Compound; Symmetry; Case; Theory; Remark; top zone-centre optical mode [cm-1]; experiment
ZnO (zinc oxide); -; -; LDA; without LO-TO splitting; 550; highest zone-centre phonon 552 cm⁻¹ (the silent B1 mode, at 10 K, by inelastic neutron scattering, on a single crystal)
ordered Ge0.75Sn0.25; P-3m1, trigonal; (0001) in-plane biaxial strain of +1.6%, no out-of-plane cell relaxation; GFN1-xTB (tight binding); without LO-TO splitting; 230; -
Sr2Ca2Sb2O; Imm2; -; GGA-PBEsol; without LO-TO splitting; 348; -
TaNiSi; F-43m, cubic; -; AM05; without LO-TO splitting; 319; -
LaTlSSe; R3m, rhombohedral; -; MACE-MPA-0 (machine-learned potential); without LO-TO splitting; 195; -
zinc-blende AlAs; F-43m; +1% biaxial strain in the (001) plane, other dimensions held; GGA-PBE; without LO-TO splitting; 338; unstrained AlAs (zinc blende, F-43m): highest zone-centre phonon 363 cm⁻¹ (Raman)
ordered Al0.5Ga0.5F3; R-3, rhombohedral; (0001) in-plane biaxial strain of +2.25%, no out-of-plane cell relaxation; GGA-PBE; without LO-TO splitting; 653; -
Zr4BNS2; P-3m1, trigonal; -; PET-OMat-S (machine-learned potential); without LO-TO splitting; 567; -
ordered Ge0.5Si0.5O2; Cmmm, orthorhombic; -; GGA-PBEsol; without LO-TO splitting; 872; -
cubic BTO; Pm-3m, cubic; -; vdW-DF-cx; without LO-TO splitting; 471; BaTiO3 (tetragonal perovskite, P4mm): highest zone-centre phonon 520 cm⁻¹ (powder, 300 K, Raman spectroscopy)
L12 NbRu3; -; -; CHGNet 0.3.0 (machine-learned potential); without LO-TO splitting; 108; -
ordered HgSe0.4Te0.6; I-4m2, tetragonal; -; r²SCAN; without LO-TO splitting; 152; -